First-principles data

At the r²SCAN level, Sc6Mg5Al (Cmmm) shows a calculated band gap of 0.00 eV.

According to r²SCAN, MoPd3Cu2 (P4/mmm) has a unscreened plasma energy of free electrons of 5.58 eV, a least unscreened plasma energy over polarisations of 5.03 eV, a plasmonic quality −ε1/ε2 at 633 nm of 0.18, a sunlight absorbed by an opaque piece of 32 %, a daylight through a 10 nm film of 16 % and a width of hyperbolic range of 0.00 eV.

According to r²SCAN, BaPbPdF6 (Aea2) has a nearest neighbours (Pd–F) of 1.98 Å, a nearest neighbours (Pb–F) of 2.53 Å and a nearest neighbours (Ba–F) of 2.63 Å.

According to r²SCAN, VNiGa2 (P4/mmm) has an interband ε2 (3 eV) of 15 and an interband ε2 (5 eV) of 10.

According to r²SCAN, Mg2VRh5B2 (P4/mbm) has an electrons per atom (filled shells, V 3d) of 3.7, a band centre from the Fermi level (filled shells, V 3d) of -2.48 eV, an electrons per atom (filled shells, Rh 4d) of 8.4, a band centre from the Fermi level (filled shells, Rh 4d) of -3.22 eV, an electrons per atom (filled shells, B 2p) of 2.5 and a band centre from the Fermi level (filled shells, B 2p) of -4.81 eV.

At the r²SCAN level, Heusler LiAg2In (Fm-3m) shows a volume of 17.7 Å³/atom. As measured, it has a volume of 17.72 Å³/atom (diffraction).

At the r²SCAN level, NaEuPS4 (P21/m) shows a magnetisation of 0.48 T.

At the r²SCAN level, Hf6FeAs2 (P-62m) shows a log moment slope with log volume of 3.24 and a hydrostatic bulk modulus of 138 GPa.